Computed values

HSE06 predicts that the (001) surface of CsO3 [P21/c] (3.9 Å film) (remark: doubtful: the cells may differ in a second way, such as a distortion that only some of them made, so their differences needn't come from the stated change) has a theoretical E_g of 0.5 eV.
r2SCAN+SOC gives hafnium zirconium carbide (HfZr5C5) [P-1, No. 2] an electronic density of states near the Fermi level (within about 0.4 eV) of 0.298 states/eV per atom.
HSE06 gives intermetallic BaAu5 [P6/mmm, No. 191] (remark: doubtful: it includes the strain energy of another functional's geometry) a formation energy from the elements of -0.3 eV atom⁻¹.
PBEsol predicts that lead tin selenide (Pb4SnSe5) [Immm, No. 71] (remark: without LO-TO splitting) has a top zone-centre optical mode of 147 cm-1. Measurements on Pb0.8Sn0.2Se (alloy, Fm-3m) find a highest zone-centre phonon of 49 cm⁻¹ (film, 300 K, infrared reflectance).
r2SCAN+D3(BJ)-ATM predicts that a vanadium substitutional on silver in silver indium selenide (AgInSe2) [R-3m, No. 166] (1/7 substitution) (remark: doubtful: the moment doesn't fit the electron count, so bands are partly filled on this k-mesh) has a total magnetic moment per cell of 2.969 μ_B and a maximum local spin moment of 2.641 μ_B.
HSE06 gives an aluminum substitutional on gallium in intermetallic CaPtPdGa2 [I-4m2, No. 119] (1/10 substitution) (remark: doubtful: it includes the strain energy of another functional's geometry) a substitution energy E_sub of -0.2 eV.
HSE12s gives a lithium substitutional on aluminum in alpha-Ti3AlC2 (1/8 substitution) an electronic density of states near the Fermi level (within about 0.4 eV) of 0.291 states/eV per atom.
PET-MAD-S 1.6 (machine-learned potential) gives a neutral indium-on-palladium antisite defect (site 1 of 4) in intermetallic Pd9CuIn2 [P4/mmm, No. 123] (24-site supercell, all Δμ = 0 relative to the elemental phases) a formation energy E_f of -1.7 eV.
r2SCAN gives intermetallic HfTi2Ru4Al [Pmmm, No. 47] an average volume per atom of 15 Å^3/atom.
HSE06 gives a neutral indium vacancy (6-fold site) in intermetallic In3Au3PdSn2 [P3m1, No. 156] (36-site supercell, all Δμ = 0 relative to the elemental phases) (remark: doubtful: it includes the strain energy of another functional's geometry) a formation energy E_f of 1.2 eV.
PBEsol gives intermetallic Mo4Ru5Rh3Co4 [Fmm2, No. 42] a polycrystalline P-wave velocity of 6.838 km s⁻¹, a transverse elastic wave velocity in the polycrystal of 3.872 km s⁻¹ and an elastic Debye temperature θ_D of 545.7 K.
LDA predicts that an antimony substitutional on tellurium in ordered KTe0.5S1.5 [P2_1/c, No. 14] (1/4 substitution) has a total magnetic moment per cell of 0.999 μ_B and a maximum local spin moment of 0.131 μ_B.
WC gives the (110) surface of AgZn4 [Immm] (9.2 Å film) (remark: doubtful: it includes the strain energy of another functional's geometry) a surface energy γ of 0.6 J/m2.
SCAN gives LuHOSe (010) [P2_1/m, No. 11] (7.8-Å-thick slab) an electron affinity of 2.2 eV.
SOGGA gives the (110) surface of indium selenide (In2Se) [C2/m, No. 12] (7.8-Å-thick slab) an electronic density of states near the Fermi level (within about 0.2 eV) of 0.250 states/eV per atom.
r2SCAN predicts that a neutral Ni-on-Sc antisite (10-fold site) in Sc2Ni2BiSb [R3m] (24-atom cell, from the pure elements) has a formation energy E_f of 3.8 eV.